At the DFT-r2SCAN level, copper (Cu) shows an intrinsic resistivity at 300 K of 1.7 μΩ-cm. Measurements on Cu (Fm-3m) find a resistivity of 1.68 μΩ cm (bulk).
According to DFT-PBEsol, Ni₃AgIn₂ in P6̄m2, No. 187 has an intrinsic resistivity at 300 K of 13.4 μΩ-cm.
At the DFT-r2SCAN level, osmium (Os) in P6₃/mmc, No. 194 (at p = 4.5 GPa) shows an intrinsic resistivity at 300 K of 6.9 μΩ-cm. When Os (hexagonal close packed, P63/mmc) at ambient pressure is measured, the resistivity is 9.5 μΩ cm (293 K).
According to DFT-PBEsol, VMo₃N₄ in P6̄m2, No. 187 has an intrinsic resistivity at 300 K of 27.1 μΩ-cm.
According to DFT-PBEsol, body-centered cubic metallic lithium (-1.5% (001) biaxial strain) has an intrinsic resistivity at 300 K of 11.1 μΩ-cm. Experiment gives unstrained Li (Im-3m) a resistivity of 9.47 μΩ cm (298 K).
According to DFT-PBEsol, hcp magnesium metal in P6₃/mmc, No. 194 (ε_biax = +3% in the (0001) plane, all other strains zero) has an intrinsic resistivity at 300 K of 4.5 μΩ-cm. Measurements on unstrained Mg (P63/mmc) find a resistivity of 4.46 μΩ cm (298 K, 99.80% pure).
According to DFT-r2SCAN, TaWSi in P3m1 (on the lattice of TaNbSi) has an intrinsic resistivity at 300 K of 30.1 μΩ-cm.
At the DFT-r2SCAN level, TiWN₂ in P6̄m2, No. 187 (remark: doubtful) shows an intrinsic resistivity at 300 K of 30.9 μΩ-cm.
At the DFT-PBEsol level, L10 titanium monoaluminide shows an intrinsic resistivity at 300 K of 19.7 μΩ-cm. In experiments on TiAl (phase not stated), the resistivity is 48.5 μΩ cm (fused sample).
At the DFT-r2SCAN level, PtNiAl₃ in P3m1, No. 156 shows an intrinsic resistivity at 300 K of 5.7 μΩ-cm.
At the DFT-PBEsol level, IrCu in P6̄m2, No. 187 shows an intrinsic resistivity at 300 K of 20.0 μΩ-cm.
At the DFT-PBEsol level, Zr2HfC in P63/mmc shows an intrinsic resistivity at 300 K of 27.2 μΩ-cm.
According to DFT-r2SCAN, ZrTaC₂ in P6̄m2, No. 187 (lattice parameters set to ZrWC₂ values) has an intrinsic resistivity at 300 K of 61.2 μΩ-cm.
According to DFT-r2SCAN, TaHfC₂ in P3̄m1, No. 164 (lattice parameters set to TaNbC₂ values) has an intrinsic resistivity at 300 K of 26.3 μΩ-cm.
According to DFT-PBEsol, Ru₃Mo in Pm3̄m, No. 221 has an intrinsic resistivity at 300 K of 10.5 μΩ-cm.
According to DFT-PBEsol, Ni3Sn in P63/mmc has an intrinsic resistivity at 300 K of 10.9 μΩ-cm. In the lab, Ni3Sn (P63/mmc) shows a resistivity of 6.5 μΩ cm (single crystal, 300 K, resistivity with current along c).
According to DFT-PBEsol, B2 AuZn (at p = 10 GPa) has an intrinsic resistivity at 300 K of 6.3 μΩ-cm. When AuZn (Pm-3m) at ambient pressure is measured, the resistivity is 7.9 μΩ cm (298 K).
At the DFT-PBEsol level, Hf₂Au in I4/mmm, No. 139 (+1.6% (001) biaxial strain) shows an intrinsic resistivity at 300 K of 35.2 μΩ-cm.
At the DFT-PBEsol level, alpha-diplatinum silicide (+1% (001) biaxial strain) shows an intrinsic resistivity at 300 K of 4.7 μΩ-cm. Experimentally, Pt2Si (I4/mmm) has a resistivity of 35.2 μΩ cm (film, 295 K, four-point probe).
At the DFT-r2SCAN level, B2 YRh shows an intrinsic resistivity at 300 K of 6.3 μΩ-cm.
According to DFT-r2SCAN, AuIn₂ in Fm3̄m, No. 225 (at p = 8 GPa) has an intrinsic resistivity at 300 K of 4.9 μΩ-cm. Experiment gives AuIn2 (Fm-3m) at ambient pressure a resistivity of 6.3 μΩ cm (273 K).
According to DFT-PBEsol, fluorite-type PtGa2 in Fm-3m (+2% biaxial strain in the (110) plane) has an intrinsic resistivity at 300 K of 11.9 μΩ-cm. Measurements on unstrained PtGa2 (Fm-3m) find a resistivity of 19.05 μΩ cm (single crystal, 293 K, four-probe).
At the DFT-r2SCAN level, D022 titanium trialuminide (at p = 3 GPa) shows an intrinsic resistivity at 300 K of 8.8 μΩ-cm. Experiment gives TiAl3 (I4/mmm) a resistivity of 20 μΩ cm (film, approximate value).
At the DFT-PBEsol level, YOs₂Si₂ in I4/mmm, No. 139 shows an intrinsic resistivity at 300 K of 15.9 μΩ-cm.
According to DFT-PBEsol, CrB-type niobium monoboride has an intrinsic resistivity at 300 K of 9.0 μΩ-cm. In the lab, NbB (Cmcm) shows a resistivity of 64.5 μΩ cm (CrB type, ceramic, hot-pressed).
At the DFT-PBEsol level, AlB2-type yttrium diboride in P6/mmm, No. 191 shows an intrinsic resistivity at 300 K of 12.9 μΩ-cm. As measured, YB2 (P6/mmm) has a resistivity of 39 μΩ cm (298 K).
At the DFT-r2SCAN level, rock salt yttrium monosulphide shows an intrinsic resistivity at 300 K of 25.7 μΩ-cm.
At the DFT-r2SCAN level, NbTiMo₂ in Fm3̄m, No. 225 shows an intrinsic resistivity at 300 K of 13.8 μΩ-cm.
At the DFT-PBEsol level, B33 TiNi in Cmcm shows an intrinsic resistivity at 300 K of 33.6 μΩ-cm. Measurements on TiNi (martensite, P21/m) find a resistivity of 80 μΩ cm.
According to DFT-PBEsol, argentous oxide (Ag₂O) in P3̄m1, No. 164 (lattice parameters set to Ti₂O values) has an intrinsic resistivity at 300 K of 16.4 μΩ-cm.
According to DFT-PBEsol, 1T-lithium titanium disulfide in P3̄m1, No. 164 has an intrinsic resistivity at 300 K of 77.2 μΩ-cm.
According to DFT-PBEsol, Pt2Al3 in P-3m1 (at 10 GPa) has an intrinsic resistivity at 300 K of 5.3 μΩ-cm.